First-principles data

Task: estimate the DFT-r2SCAN result for WTaMoRu$_{5}$ (space group Cm).
Answer: density of states within about 0.4 eV of the Fermi energy 0.831 states/eV per atom, Hill shear modulus 114.7 GPa, Young's modulus (Voigt–Reuss–Hill average) 304.4 GPa, highest Γ-point phonon frequency of the simulation cell 255.8 cm^-1, WMo$_{2}$Ru$_{5}$–WTa$_{2}$Ru$_{5}$ mixing energy (Fmm2 endmembers as reference) -0.030 meV/atom and isotropic Poisson ratio (VRH) 0.328

Q: What does PBEsol+D3 give for the (110) surface of NaBa2O6I (space group Fm-3m) (5.9 Å film)?
A: The calculated band gap E$_{g}$ is 2.44 eV.

Task: estimate the DFT-r2SCAN result for neutral nitrogen in an interstitial position (N$_{i}$) in Zr$_{5}$Sb$_{3}$P (space group P6$_{3}$/mcm) (36-atom cell).
Answer: density of states within about 0.4 eV of the Fermi energy 0.509 states/eV per atom

Task: estimate the DFT-HSE06 result for P substituting for Te (site 2 of 7) in HfPd3Te7Se (space group P3m1) (1 in 21).
Answer: density of states within about 0.4 eV of the Fermi energy 0.347 states/eV per atom

Task: estimate the DFT-r2SCAN result for a neutral germanium monovacancy (VGe) (next to 4 Sn) in ordered Sn$_{0.375}$Ge$_{0.625}$ (space group P$\bar{4}$m2) (32-atom cell).
Answer: mean outward relaxation of the nearest neighbours around the defect -0.366 angstrom and largest displacement magnitude among host-lattice atoms 0.381 angstrom

Q: What does r²SCAN+rVV10 give for the (0 0 1) face of Sc$_{2}$Ti$_{2}$Sn$_{2}$N (space group I4/mmm) (14.7 Å film)?
A: The vacuum work function is 3.62 eV.

Task: estimate the DFT-r2SCAN result for Heusler NbCo2Al (space group Fm-3m).
Answer: density of states within about 0.4 eV of the Fermi energy 0.246 states/eV per atom, spin polarization around the Fermi energy 89.99 % and highest spin magnetic moment among all atomic sites 1.185 μ_B
Measurements on NbCo2Al (Fm-3m) find an ordered moment of 0.67 μB (for Co).

Q: What does DFT-PBEsol give for a substitutional molybdenum impurity at the manganese site (MoMn) in MnPt$_{4}$PdAs (space group P4/mmm) (1 in 4)?
A: The a-axis length is 3.939 angstrom, the unit-cell parameter c is 6.984 angstrom, the ⟨d⟩ from the doped site to its 12 NNs is 2.742 angstrom and the relative variation of the volume per atom is 0.609 %.

Q: What does DFT-PBEsol give for Mn3FeAl4 (space group P4/mmm)?
A: The a-axis length is 2.830 angstrom and the unit-cell parameter c is 12.20 angstrom.

Q: What does DFT-r2SCAN give for a substitutional zirconium impurity at the hafnium site (ZrHf) in HfMnAu$_{4}$ (space group P4/mmm) (1 in 4)?
A: The density of states within about 0.4 eV of the Fermi energy is 0.379 states/eV per atom, the spin polarization around the Fermi energy is 13.86 %, the total spin magnetic moment of the cell is 16.89 μ_B and the highest spin magnetic moment among all atomic sites is 4.334 μ_B.

Q: What does DFT (LDA) give for a substitutional zirconium impurity at the tantalum site (ZrTa) (site 1 of 3) in ordered Ta$_{0.875}$Nb$_{0.125}$ (space group I4/mmm) (14.3% Zr)?
A: The density of states within about 0.4 eV of the Fermi energy is 1.431 states/eV per atom.

Q: What does r²SCAN+D3(BJ)-ATM give for a substitutional vanadium impurity at the tantalum site in a sheet of tantalum(IV) telluride (TaTe$_{2}$) (1 in 12) (remark: doubtful: the moment doesn't fit the electron count, so bands are partly filled on this k-mesh)?
A: The total spin magnetic moment of the cell is 11.44 μ_B and the highest spin magnetic moment among all atomic sites is 1.930 μ_B.

Task: estimate the PET-OMat-S (machine-learned potential) result for a substitutional gallium impurity at the silicon site (GaSi) (9-fold site) in Zr$_{5}$Si$_{3}$ (space group Fmmm) (1 in 12).
Answer: substitution energy E$_{sub}$ 1.06 eV

Q: What does DFT-r2SCAN give for Zr3Ni4Ge2Si2 (space group Immm)?
A: The cell volume per atom is 14.5 Å³ per atom.

Task: estimate the DFT-PBEsol result for N substituting for O (next to 2 Ta) in Sr2TaNb4O9 (space group P4/mmm) (1 in 18).
Answer: density of states within about 0.4 eV of the Fermi energy 0.204 states/eV per atom

Task: estimate the DFT-PBEsol result for a neutral gold monovacancy (VAu) in Pd$_{4}$AuAl (space group C2/m) (36-atom cell).
Answer: density of states within about 0.4 eV of the Fermi energy 0.638 states/eV per atom